DFT results

According to DFT (PBEsol), Cd2PbS2Se [Cmc21] has a volume of 28 Å³/atom. At the r2SCAN+SOC level, SnAuCu [I4/mmm] (+1.5% (001) biaxial strain) shows a volume of 18 Å³/atom. At the DFT (r2SCAN) level, SnMgSb2 [I-42d] shows a volume of 35 Å³/atom. At the N12 level, PdSrTe [I41md] shows a volume of 26 Å³/atom. According to DFT (PBEsol), NbCoMo4 [Cmm2] (+1.6% biaxial strain in the (001) plane) has a volume of 15 Å³/atom. According to DFT-LDA, ZrPtGe [F-43m] has a volume of 19 Å³/atom. Experiment gives ZrPtGe (Pnma) a volume of 16.91 Å³/atom (295 K, diffraction). According to DFT (PBEsol), wurtzite-derived Mg2SbN3 [Cmc21] has a volume of 14 Å³/atom. At the hybrid DFT (HSE06) level, CaSrBaS3 [C2/m] shows a volume of 28 Å³/atom. At the DFT (PBEsol) level, InNi2Ti [Fm-3m] shows a volume of 14 Å³/atom. According to PET-MAD-S 1.6 (machine-learned potential), NiAs-type titanium monosulfide ([1-100] axis strained uniaxially by -1.2%) has a volume of 15 Å³/atom. In experiments on unstrained TiS (P63/mmc), the volume is 15.18 Å³/atom (diffraction). At the GFN1-xTB (tight binding) level, Al5In2P7 [R3m] shows a volume of 23 Å³/atom. At the TPSS level, Pd2WV [Cmmm] shows a volume of 14 Å³/atom. At the hybrid DFT (HSE06) level, chalcopyrite copper indium diselenide (+2.4% (110) biaxial strain) shows a volume of 26 Å³/atom. Experimentally, unstrained CuInSe2 (I-42d) has a volume of 24.26 Å³/atom (diffraction). At the r2SCAN+D4 level, Zn2BeMgTe4 [R3m] shows a volume of 28 Å³/atom. At the MACE-MPA-0 (machine-learned potential) level, NaNb3O8 [C2/c] shows a volume of 13 Å³/atom. When NaNb3O8 (Pmmn) is measured, the volume is 14.05 Å³/atom (diffraction). According to DFT (r2SCAN), Mg4SSe2Te [R3m] has a volume of 27 Å³/atom. At the hybrid DFT (HSE06) level, ordered Ge2.5Si1.5C3 [Cm] shows a volume of 13 Å³/atom. At the DFT (PBEsol) level, beta-magnesium silver antimonide (+2.25% (100) biaxial strain) shows a volume of 22 Å³/atom. In experiments on unstrained MgAgSb (I-4c2), the volume is 22.27 Å³/atom (diffraction). According to PET-OMat-S (machine-learned potential), RhSbO4 [Cmmm] has a volume of 12 Å³/atom. At the MS0 level, InTl2Sc3Se6 [C2/m] shows a volume of 26 Å³/atom. At the DFT (PBEsol) level, Cu2CaO3 [Pmmn] shows a volume of 12 Å³/atom. At the rVV10 level, CuPt5Zn2 [I4/mmm] shows a volume of 15 Å³/atom. At the hybrid DFT (HSE06) level, GaCa2SbO6 [C2/m] shows a volume of 11 Å³/atom. According to r2SCAN+SOC, Ta3Sn [Pm-3n] (-1.2% biaxial strain in the (001) plane) has a volume of 18 Å³/atom. As measured, unstrained Ta3Sn (Pm-3n) has a volume of 18.36 Å³/atom (diffraction). According to MACE-MPA-0 (machine-learned potential), FeNb3 [Fm-3m] has a volume of 16 Å³/atom. At the DFT (PBEsol) level, AuPd [P-3m1] shows a volume of 16 Å³/atom. According to r2SCAN+rVV10, AgCu3Al2 [Cmmm] has a volume of 13 Å³/atom. At the r2SCAN+D3(BJ)-ATM+SOC level, LaPtIn3 [I4mm] shows a volume of 25 Å³/atom. At the DFT (PBEsol) level, Hf2MgC [R-3m] shows a volume of 18 Å³/atom. According to ωB97X, YSO [Cmce] has a volume of 17 Å³/atom. According to r2SCAN+D4, AlTe [R-3m] has a volume of 32 Å³/atom. According to r2SCAN+rVV10, PtCoSe4 [P2/m] ([010] axis strained uniaxially by -1.5%) has a volume of 19 Å³/atom.